Calculated properties

| Crystal | Symmetry | System | Functional | Result | experiment |
|---|---|---|---|---|---|
| Cs4Te3SeS2 | P1 | - | r2SCAN+rVV10 | shear modulus 9 GPa; Young's modulus 22 GPa | - |
| Sr2Br3F13 | P-1 | gap: own, wavelength: 589, thickness: 500 | r2SCAN with independent particles and PBE0's gap | spread of the onset of absorption between polarisations 0.41 eV; absorption coefficient at 589 nm 0.00 per μm; limiting solar efficiency of a film 500 nm thick 0.0 %; electronic permittivity by independent particles 2.23; Abbe number 46.8 | - |
| wollastonite-type calcium metagermanate | - | - | r2SCANh | formation energy -2.54 eV per atom | formation enthalpy -1280 kJ/mol (298 K, thermochemical tables) |
| zinc silicon diarsenide (ZnSiAs2) | P-4m2 | - | G0W0 from r2SCAN | complexity factor of the holes by G0W0 0.8; hole mass by G0W0, in the lightest direction 0.28 mₑ; hole mass by G0W0, in the heaviest direction 0.40 mₑ; assured complexity factor of the holes by G0W0 0.8; assured density-of-states mass of the holes by G0W0 0.28 mₑ | - |
| Bi3SrBa3 | R3c | - | r2SCAN+rVV10 | volume 41.0 Å³ per atom | - |
| Be3HgI8 | Cc | - | DFT (r2SCAN) | shear modulus 1 GPa; Young's modulus 2 GPa | - |
| WSc2B6 | Pbam | - | DFT (r2SCAN) | net magnetic moment 0.00 μB per atom | - |
| C40 tantalum digermanide | - | - | DFT (r2SCAN) | bulk modulus 164 GPa | - |
| NaTl-type LiZn | Fd-3m | spin-orbit: if heavy | isotropic Eliashberg theory in r2SCAN | superconducting temperature by isotropic Eliashberg theory in r2SCAN, with any correction for spin-orbit coupling 0.6 K | - |
| CsCl-type AlIr (221) surface | - | - | DFT (r2SCAN) | work function 4.83 eV | - |
| ZnNaBr3 | R-3 | - | DFT (r2SCAN) | volume 26.4 Å³ per atom | - |
| La4Si3 | I-43d | - | DFT (r2SCAN) | formation energy -0.76 eV per atom | - |
| SrZr2N3 | P-3m1 | - | r2SCAN+rVV10 | volume 13.5 Å³ per atom | - |
| zinc blende mercuric selenide | - | - | r2SCAN+rVV10 | calculated band gap 0.00 eV | band gap 0.0 eV (zero-gap material) |
| Si13As9 | P2/m | - | DFT (r2SCAN) | volume 25.5 Å³ per atom | - |
| germanium monotelluride (GeTe) | R-3m | - | r2SCAN+rVV10 | density 5.84 g/cm³; energy above competing phases -39 meV/atom; cohesive energy 3.35 eV/atom; states at Fermi level 0.06 per eV per atom | GeTe (R3m): density 6.14 g/cm³, cohesive energy 589 kJ/mol (heats of formation) |